Calculated properties

r²SCAN predicts that TbMn6Ge6 [P6/mmm, No. 191] has an average volume per atom of 14.6 Å³/atom. Boltzmann equation in the hybrid HSE06 predicts that delafossite cuprous ferrite [R-3m, No. 166] (remark: without scattering by spins) has a κL,max/κL,min (HSE06, 300 K) of 2.03, a smallest eigenvalue of the HSE06 κl tensor at 300 K of 17.87 W/m-K and a HSE06-BTE ⟨κl⟩ at 300 K of 24.00 W/m-K. Measurements on it find a thermal conductivity of 6 W/(m K) (304 K). r2SCAN with the coupling to phonons gives HfNb5C4 [C2/m, No. 12] a γ (r2SCAN) of 11.35 mJ/(mol K²). r2SCAN+rVV10 predicts that Cs2AgSbCl6 double perovskite [Fm-3m] has an electron density-of-states effective mass of 0.93 m₀, a m*_DOS,h of 1.12 m₀, a minimum energy separation to the next conduction band for states near the CBM of 1.87 eV, an electron effective mass in the lightest direction of 0.37 m₀, a largest principal value of the conduction-band effective mass tensor of 0.37 m₀ and an absolute CBM offset between spin channels of 0.00 eV. r²SCAN predicts that the (100) face of Ca2Cu7Al3 [P2/m, No. 10] has a work function of 3.85 eV. r²SCAN gives Y4SbSe3 [R-3m, No. 166] a ΔEf of -1.85 eV atom⁻¹. r2SCAN+U with the gap of HSE06, with independent particles predicts that ScCr2SbO8 [Cm] has an extinction coefficient k of the film at 365 nm of 0.33 and a n_film(365 nm) of 2.43. G0W0 from r2SCAN, with spin-orbit coupling where it matters, at 300 K gives Zr3SnO8 [P-43m, No. 215] a hole DOS effective mass (G0W0) of 17.62 m₀.